Computed values

compound & symmetry & system & method & remark & calculated band gap [eV] & experimental value \\
\hline
orthorhombic PtCuPS2 & No. 36 & - & r2SCANh & - & 0.64 & - \\
triclinic C14H10N4O4 & No. 2 & - & DD-r2SCANH & - & 6.50 & - \\
VTiSi4 & F222 & +3% biaxial strain in the (001) plane & DFT-HSE06 & - & 0.00 & - \\
Ga2AlB2As5 & Cm & - & DFT (LDA) & - & 0.41 & - \\
hexagonal SrAu2 & No. 191 & - & OFR2 & - & 0.00 & - \\
monoclinic Ge4SSe3 & No. 6 & +1% uniaxial strain along [010] & PBE0 & - & 2.32 & GeS0.25Se0.75 (alloy, Pnma): band gap = 1.27 eV (nanostructure, diffuse reflectance) \\
hexagonal CaLiAs & No. 187 & - & DFT (LDA) & - & 0.19 & - \\
monoclinic SnGe & No. 4 & - & SCAN & doubtful: the gap is so narrow that the bands may be crossed or inverted & 0.05 & - \\